DFT results

1. cubic YScInAl [No. 216], neutral Al$_\text{Y}$, 32 atoms per supercell: r2SCAN+D3(BJ)-ATM+SOC density of states N(E) averaged over approximately E$_F$ ± 0.4 eV 0.547 states/eV per atom
2. tetragonal ZrTa$_2$Si$_2$ [No. 127], Ti$_\text{Zr}$, sublattice concentration 1/6: SCAN+rVV10 (remark: doubtful: it includes the strain energy of another functional's geometry) substitution energy E$_{sub}$ -0.1 eV
3. BaAl2Te4 [P4/nbm], (101) surface, 13.1 Å film: PBEsol ionization potential 5.3 eV
4. monoclinic GaAlIn₃BP₆ [Cm, No. 8]: AK13 orientationally averaged effective hole mass (harmonic average) 0.381 m_e
5. cubic InAs [No. 216], neutral In$_\text{As}$, 32-site supercell, μ_As at the As-rich limit: r²SCAN (remark: doubtful) formation energy 3.0 eV
6. trigonal Mg$_7$In$_2$ [No. 162]: MACE-MPA-0 (machine-learned potential) V/N 23 A^3/atom
7. K2HfH4F2 [Amm2]: GW (G₀W₀@HSE06) calculated band gap E$_g$ 6.4 eV
8. rhombohedral V$_2$ZnN(11$\bar{2}$0) surface [No. 166], d$_{slab}$ = 8.6 Å: LDA density of states N(E) averaged over approximately E$_F$ ± 0.2 eV 0.751 states/eV per atom
9. monoclinic Ta$_4$SbS$_7$ [No. 12], closely spaced impurity pair: HSE03+SOC density of states N(E) averaged over approximately E$_F$ ± 0.4 eV 0.395 states/eV per atom
10. tetragonal Hf$_5$SnSb$_2$(101) surface [No. 140], d$_{slab}$ = 10.0 Å: PBEsol density of states N(E) averaged over approximately E$_F$ ± 0.2 eV 0.874 states/eV per atom
11. orthorhombic Rb$_2$GeAs$_2$ [No. 72], S$_\text{As}$, sublattice concentration 1/12: r²SCAN substitution energy E$_{sub}$ -0.5 eV
12. tetragonal MgSc$_2$Sn$_2$(100) surface [No. 127], d$_{slab}$ = 11.1 Å: r²SCAN surface energy σ 1.2 J/m^2
13. tetragonal Mg$_2$HfZn$_3$(101) surface [No. 123], d$_{slab}$ = 12.0 Å: PBEsol work function Φ 4.0 eV
14. NaCl-type UAs: MS-PBEl V/N 23 A^3/atom [experiment: volume 23.96 Å³/atom (diffraction)]
15. cubic Sc$_2$Co$_6$B [No. 225]: HSE06 density of states N(E) averaged over approximately E$_F$ ± 0.4 eV 0.463 states/eV per atom
16. rhombohedral In$_5$N$_2$PAs$_2$(11$\bar{2}$0) surface [No. 160], d$_{slab}$ = 7.9 Å: r2SCAN+SOC ionization potential 5.3 eV